Simulation summary

## hexagonal Hf₂HgSe (P6̄m2)
DFT-r2SCAN results
atomic volume: 21 Å³/atom

## tetragonal Li₆AsF₃ (P4/nmm)
DFT-r2SCAN results
atomic volume: 12 Å³/atom

## perovskite YTiO₃
r²SCAN+U+rVV10 results
atomic volume: 12 Å³/atom
lab value: volume 11.55 Å³/atom (293 K, diffraction)

## orthorhombic AgTiO₂F (Pnma)
DFT-r2SCAN results
atomic volume: 12 Å³/atom

## orthorhombic Zr₇Zn₂Te₂ (Imm2)
DFT-r2SCAN results
atomic volume: 22 Å³/atom

## YMgSn (I4/mmm)
DFT-r2SCAN results
atomic volume: 26 Å³/atom

## orthorhombic La₂AuTl (Pmma)
DFT-r2SCAN results
atomic volume: 29 Å³/atom

## Ta4SbAs3 (Pmm2)
DFT-r2SCAN results
atomic volume: 18 Å³/atom

## cubic NdFe₄Sb₁₂ (Im3̄)
DFT-r2SCAN results
atomic volume: 23 Å³/atom

## monoclinic Y₂Fe₂B₂C (C2/m)
DFT-r2SCAN results
atomic volume: 13 Å³/atom

## orthorhombic CsMgAuTe₂ (Cmme)
DFT-r2SCAN results
atomic volume: 36 Å³/atom

## monoclinic LiNiFe₃O₆ (C2)
r²SCAN+U results
atomic volume: 10 Å³/atom

## monoclinic RbLiCd₃S₄ (Cm)
DFT-r2SCAN results
atomic volume: 25 Å³/atom

## orthorhombic VMo₂C₂ (Cmcm)
DFT-r2SCAN results
atomic volume: 11 Å³/atom

## tetragonal FeCoB (P4/mbm)
DFT-r2SCAN results
atomic volume: 9 Å³/atom

## orthorhombic CoF₄ (Cccm)
r²SCAN+U results
atomic volume: 14 Å³/atom

## monoclinic KB₂PO₆ (P2₁)
DFT-r2SCAN results
atomic volume: 11 Å³/atom

## Mn2(SO4)3 (P-1)
r²SCAN+U results
atomic volume: 13 Å³/atom

## tetragonal Na₃PS₄ (I4̄2m)
r²SCAN+rVV10 results
atomic volume: 23 Å³/atom
lab value: Na3PS4 (P-421c): volume 21.44 Å³/atom (300 K, diffraction)

## LiTa(BO3)2 (R-3)
DFT-r2SCAN results
atomic volume: 10 Å³/atom

## Na3Cd2Bi3 (Cmcm)
r²SCAN+rVV10 results
atomic volume: 30 Å³/atom

## orthorhombic NaAg₃O₂ (Ibam)
r²SCAN+rVV10 results
atomic volume: 16 Å³/atom
lab value: volume 16.00 Å³/atom (diffraction)

## rhombohedral Na₃(CO₃)F (R3̄c)
DFT-r2SCAN results
atomic volume: 11 Å³/atom

## cubic NpAuSn (F4̄3m)
r²SCAN+rVV10 results
atomic volume: 26 Å³/atom

## rhombohedral KPtF₆ (R3̄)
DFT-PBE results
atomic volume: 16 Å³/atom

## hexagonal Na₃P
r²SCAN+rVV10 results
atomic volume: 23 Å³/atom
lab value: volume 23.32 Å³/atom (165 K, diffraction)

## Sr2NiRhO6 (Fm-3m)
r²SCAN+U results
atomic volume: 12 Å³/atom

## hexagonal CaInGe (P6₃/mmc)
DFT-r2SCAN results
atomic volume: 25 Å³/atom

## cubic CuPt₃O₄ (Pm3̄n)
DFT-r2SCAN results
atomic volume: 12 Å³/atom

## tetragonal LuYIr₈B₈ (P4̄m2)
DFT-r2SCAN results
atomic volume: 12 Å³/atom

## orthorhombic Ba₂Fe₂O₅ (Amm2)
DFT-r2SCAN results
atomic volume: 15 Å³/atom

## monoclinic Eu(OH)₂I (P2₁/m)
r²SCAN+rVV10 results
atomic volume: 15 Å³/atom